LDA (VWN) gives MnPd5As [P4/mmm] an electronic DOS in a window of about ±0.4 eV centered on the Fermi energy of 0.356 states/eV per atom, a spin polarization near the Fermi level of 35.31 % and a largest local spin magnetic moment μ_spin of 3.916 μ_B.
DFT-HSE06 predicts that cadmium on the aluminum site in G-phase MnAl12 (1 in every 24 substituted) has an electronic DOS in a window of about ±0.4 eV centered on the Fermi energy of 0.247 states/eV per atom.
DFT-r2SCAN gives RbK2Nb3O9 [P3m1] a CBM effective mass of 0.88 mₑ.
HISS gives the (100) surface of Mn2Fe5Al [I4/mmm] (7.7 Å thick film) a magnetic moment per atom of 2.70 μB per atom.
r2SCAN-L predicts that Cd substituting for Ag in AgC2N2H4S [P-1] (1 in 6) has a theoretical max. energy gap near EF of 1.460 eV and a theoretical energy gap between occupied and unoccupied states of 0.489 eV.
DFT-HSE06 predicts that arsenic on the selenium site in Cu2HgSiSe2Te2 [C2] (1 in every 8 substituted) has a theoretical max. energy gap near EF of 0.626 eV and a theoretical energy gap between occupied and unoccupied states of 0.000 eV.
MACE-MPA-0 (machine-learned potential) gives Co4Pd2Ni [R3m] a minimum optical phonon frequency ω_min at the Γ point (imaginary modes negative) of 51.97 cm⁻¹.
HSE06+D3(BJ) gives Ga2SeS [Cm] a bulk modulus B of 39 GPa.
SCAN gives the (100) surface of K2PdTe2 [Immm] (12.0 Å thick film) a theoretical Eg of 0.00 eV.
DFT-r2SCAN gives UPt3 [P63/mmc] (remark: doubtful) a V/N of 17.8 Å^3/atom. Experimentally, UPt3 (P63/mmc) has a volume of 17.62 Å³/atom (diffraction).
DFT-PBEsol predicts that AuGaTe2 [I-42d] has a bulk modulus B of 55 GPa.
DD-r2SCANH gives Cu2ZnSiS4 [Pmn21] a theoretical max. energy gap near EF of 2.885 eV and a theoretical energy gap between occupied and unoccupied states of 2.885 eV. In experiments on it, the band gap is 3.04 eV (orthorhombic, wurtzite-derived).
DFT-PBEsol predicts that ruthenium on the silver site (site 2 of 2) in Ag2ZnSiO4 [Pc] (12.5% Ru-doped) has a theoretical energy gap between occupied and unoccupied states of 0.000 eV.
PET-OMat-S (machine-learned potential) predicts that neutral boron at an interstitial site in Y8Ru [P-62m] (Y-rich limit, 27-atom supercell) has a defect formation energy of 0.41 eV.
HSE06+D3(BJ) gives lithium on the silicon site in orthorhombic silicon disulfide (1 in every 12 substituted) a theoretical max. energy gap near EF of 2.182 eV, a theoretical energy gap between occupied and unoccupied states of 1.302 eV, a total magnetic moment per cell of 1 μ_B and a largest local spin magnetic moment μ_spin of 0.370 μ_B.
r2SCAN+rVV10 gives gold on the indium site in thortveitite-type indium disilicate (1 in every 6 substituted) a substitution energy of 6.19 eV.